First-principles data

Within r2SCAN+rVV10, AgBiHgI6 in R3 is found to have a volume of 37.1 Å^3/atom.

TcY3 in Pnma was studied in r²SCAN, where its volume equals 27.1 Å^3/atom.

Within r²SCAN, Ca3PN in Pm-3m is found to have a volume of 20.8 Å^3/atom. In experiments on it, the volume is 21.16 Å³/atom (diffraction).

Within r²SCAN, AuNdSb in P63/mmc is found to have a volume of 25.9 Å^3/atom. As measured, AuNdSb (P63/mmc) has a volume of 24.94 Å³/atom (295 K, diffraction).

Li5Ti3Ge2O20B5 in P21/m was studied in r²SCAN, where its volume equals 9.4 Å^3/atom.

Sc2Ir3Al in P-3m1 was studied in r²SCAN, where its volume equals 15.5 Å^3/atom.

Sr3GeO in Pnma was studied in r2SCAN+rVV10, where its volume equals 25.4 Å^3/atom. When it is measured, the volume is 25.73 Å³/atom (diffraction).

Within r²SCAN, ZrLi2F6 in P42/mnm is found to have a volume of 11.5 Å^3/atom. In experiments on ZrLi2F6 (P-31m), the volume is 11.09 Å³/atom (diffraction).

Within r²SCAN, beta-CdC2O4 is found to have a volume of 11.8 Å^3/atom. Experiment gives it a volume of 11.66 Å³/atom (293 K, diffraction).

Within r²SCAN, Al4Mo2Gd in I4/mmm is found to have a volume of 17.3 Å^3/atom.

ZrLi2S3 in P-1 was studied in r²SCAN, where its volume equals 17.8 Å^3/atom.

KF3 in I4/mcm was studied in r²SCAN, where its volume equals 15.6 Å^3/atom.

BiCl3 in Pnma was studied in r2SCAN+D4, where its volume equals 26.6 Å^3/atom. In experiments on BiCl3 (Pna21), the volume is 27.58 Å³/atom (diffraction).

Zn2PdNb in Fm-3m was studied in r²SCAN, where its volume equals 14.9 Å^3/atom.

Within r²SCAN, SnBaNa2S4 in I-42m is found to have a volume of 26.6 Å^3/atom.

Within r²SCAN, Sn2Pb5Hg in P4/mmm is found to have a volume of 29.4 Å^3/atom.

NaAgWO4 in P21 was studied in r²SCAN, where its volume equals 15.3 Å^3/atom.

Within r²SCAN, SrRu2P2 in I4/mmm is found to have a volume of 18.4 Å^3/atom.

Within HSE06, AsPO4 in P21 is found to have a volume of 13.4 Å^3/atom. As measured, AsPO4 (Pnma) has a volume of 12.71 Å³/atom (diffraction).

ThLi2KP2 in P-3m1 was studied in r2SCAN+rVV10, where its volume equals 26.9 Å^3/atom.

Within r²SCAN, PtPb5S4 in R-3m (without spin polarization) is found to have a volume of 25.8 Å^3/atom.

Within r²SCAN, Tc2FeP4 in Cm is found to have a volume of 13.7 Å^3/atom.

CNOF5 in P1 was studied in rev-vdW-DF2, where its volume equals 14.7 Å^3/atom.

Within r²SCAN, Hg8Sb3O4F15 in P1 is found to have a volume of 20.1 Å^3/atom.